DFT results

With GFN1-xTB (tight binding), we obtain for r-BN (space group R3m, no. 160) (at 3 GPa) a volume of 8 Å³/atom. As measured, BN (F-43m) at ambient pressure has a volume of 5.91 Å³/atom (diffraction).

With GFN1-xTB (tight binding), we obtain for InGa4P2As3 (space group R3m) a volume of 24 Å³/atom.

With HSE06+BSE, we obtain for CuBC₄N₄ (space group P-43m, no. 215) a binding energy of the lowest direct exciton of 1.620 eV, an energy of the lowest bright exciton of 3.372 eV and a refractive index at 589 nm with excitons of 1.925.

With DFT-PBEsol, we obtain for BeGeSb₂ (space group I-42d, no. 122) an elastic constant C44 of 45.14 GPa, a Poisson's ratio (Hill average) of 0.235, a longitudinal speed of sound in a polycrystal of 4.448 km/s, a transverse speed of sound in a polycrystal of 2.619 km/s and an elastic Debye temperature of 295.8 K.

Calculations on RbClF (space group I4/mmm) with SevenNet-0 (machine-learned potential) yield a bulk modulus of 18 GPa.

With SevenNet-0 (machine-learned potential), we obtain for HfTaNbC₃ (space group Imm2, no. 44) ([100] axis strained uniaxially by -1.5%) (remark: without LO-TO splitting) a highest zone-center phonon frequency of 575 cm-1.

Calculations on HfCuSi₂ (space group P4/nmm, no. 129) ((001)-plane biaxial strain: +2.4%) with DFT-HSE06 yield a density of states within about 0.2 eV of the Fermi level of 0.331 states/eV per atom, an energy relative to the unstrained cell of 13.55 meV/atom and a mean in-plane stress, positive in tension of 5.735 GPa.

Calculations on MgCdHgS₃ (space group Cm, no. 8) with DFT-r2SCAN (remark: without LO-TO splitting) yield a highest zone-center phonon frequency of 344 cm-1.